{"compound": "SnHfO4", "space_group": "No. 14", "method": "HSE06+BSE", "refractive index at 589 nm including excitonic effects": 2.060}
{"compound": "TlY2CsSe4", "space_group": "No. 187", "method": "HSE06+BSE", "refractive index at 589 nm including excitonic effects": 2.815}
{"compound": "BaZrO3", "space_group": "I4/mcm", "system": "+3% biaxial strain in the (001) plane, other dimensions held", "method": "HSE06+BSE", "refractive index at 589 nm including excitonic effects": 2.244}
{"compound": "Zn4Si3GeN8", "space_group": "No. 1", "system": "under 6 GPa pressure", "method": "HSE06+BSE", "refractive index at 589 nm including excitonic effects": 2.317}
{"compound": "AlB2N3", "space_group": "No. 44", "method": "HSE06+BSE", "refractive index at 589 nm including excitonic effects": 2.162}
{"compound": "CaSrO2", "space_group": "No. 123", "method": "HSE06+BSE", "refractive index at 589 nm including excitonic effects": 2.042}
{"compound": "zinc zirconate (ZnZrO3)", "space_group": "No. 62", "method": "G0W0+BSE", "refractive index at 589 nm including excitonic effects": 2.243}
{"compound": "In2BaS2Se2", "space_group": "No. 66", "method": "HSE06+BSE", "refractive index at 589 nm including excitonic effects": 2.657}
{"compound": "Ca3In2O6", "space_group": "I4/mmm", "system": "at 6 GPa", "method": "G0W0+BSE", "refractive index at 589 nm including excitonic effects": 2.057}
{"compound": "Mg4SeTe3", "space_group": "R3m", "system": "-2.4% biaxial strain in the (0001) plane, other dimensions held", "method": "G0W0+BSE", "refractive index at 589 nm including excitonic effects": 2.408}
{"compound": "Ga3Sr3Ge2SbO14", "space_group": "No. 150", "system": "(0001)-plane biaxial strain: +1.5%", "method": "G0W0+BSE", "refractive index at 589 nm including excitonic effects": 1.851}
{"compound": "AgHS", "space_group": "No. 39", "system": "(100)-plane biaxial strain: +1.5%", "method": "G0W0+BSE", "refractive index at 589 nm including excitonic effects": 2.420}
{"compound": "GaAl3N4", "space_group": "P3m1", "system": "at 10 GPa", "method": "HSE06+BSE", "refractive index at 589 nm including excitonic effects": 2.223}
{"compound": "LuAgS2", "space_group": "C2", "method": "HSE06+BSE", "refractive index at 589 nm including excitonic effects": 2.933}
{"compound": "lanthanum lutetium oxide (LaLuO3)", "space_group": "No. 187", "method": "HSE06+BSE", "refractive index at 589 nm including excitonic effects": 1.952}
{"compound": "spinel CdAl2O4", "space_group": "Fd-3m", "method": "HSE06+BSE", "refractive index at 589 nm including excitonic effects": 1.872}
{"compound": "aluminum antimonate (AlSbO4)", "space_group": "No. 14", "method": "HSE06+BSE", "refractive index at 589 nm including excitonic effects": 1.960}
{"compound": "CaSnO3", "space_group": "Cmcm", "method": "HSE06+BSE", "refractive index at 589 nm including excitonic effects": 2.039}
{"compound": "Rb2CsBr3", "space_group": "No. 164", "method": "HSE06+BSE", "refractive index at 589 nm including excitonic effects": 1.783}
{"compound": "cubic potassium tantalate", "system": "+1.5% uniaxial deformation along [110], cell otherwise fixed", "experiment": "unstrained KTaO3 (Pm-3m): refractive index 2.2256 (single crystal, at 633 nm, refractive index at 1539 nm)", "method": "HSE06+BSE", "refractive index at 589 nm including excitonic effects": 2.394}
{"compound": "ZnMg5O6", "space_group": "No. 123", "system": "under 3 GPa pressure", "method": "HSE06+BSE", "refractive index at 589 nm including excitonic effects": 1.899}
{"compound": "LuKO2", "space_group": "No. 194", "method": "HSE06+BSE", "refractive index at 589 nm including excitonic effects": 1.974}
{"compound": "pyrochlore Lu2Ti2O7", "space_group": "Fd-3m", "system": "+1% biaxial strain in the (001) plane", "method": "HSE06+BSE", "refractive index at 589 nm including excitonic effects": 2.438}
{"compound": "gamma-tellurium dioxide", "space_group": "No. 19", "system": "under +4.5% shear between [010] and [001]", "experiment": "unstrained TeO2 (phase not stated): refractive index 2.26 (single crystal, at 630 nm, anomalous Bragg diffraction geometry)", "method": "HSE06+BSE", "refractive index at 589 nm including excitonic effects": 2.415}
{"compound": "PbTiZn2O6", "space_group": "No. 146", "method": "HSE06+BSE", "refractive index at 589 nm including excitonic effects": 2.481}
{"compound": "gamma-magnesium orthogermanate", "system": "uniaxial [001] strain of +2.4%", "experiment": "unstrained Mg2GeO4 (spinel, Fd-3m): refractive index 1.768 (at 589 nm)", "method": "HSE06+BSE", "refractive index at 589 nm including excitonic effects": 1.850}
{"compound": "KCsH2Br4", "space_group": "No. 97", "method": "HSE06+BSE", "refractive index at 589 nm including excitonic effects": 1.880}
{"compound": "zinc-blende beryllium selenide", "method": "HSE06+BSE", "refractive index at 589 nm including excitonic effects": 2.685}
{"compound": "YHAt2", "space_group": "No. 194", "method": "HSE06+BSE", "refractive index at 589 nm including excitonic effects": 2.764}
{"compound": "K2NiF4-type dicalcium silicate", "space_group": "No. 139", "system": "under +3% shear between [001] and [100]", "experiment": "unstrained Ca2SiO4 (β (larnite), P21/c): refractive index 1.715 (at 589 nm)", "method": "HSE06+BSE", "refractive index at 589 nm including excitonic effects": 1.966}
{"compound": "Mg2NF", "space_group": "No. 141", "method": "HSE06+BSE", "refractive index at 589 nm including excitonic effects": 2.005}
{"compound": "zincblende magnesium selenide", "system": "(110)-plane biaxial strain: +3%", "experiment": "unstrained MgSe (phase not stated): refractive index 2.44 (at 589 nm)", "method": "HSE06+BSE", "refractive index at 589 nm including excitonic effects": 2.478}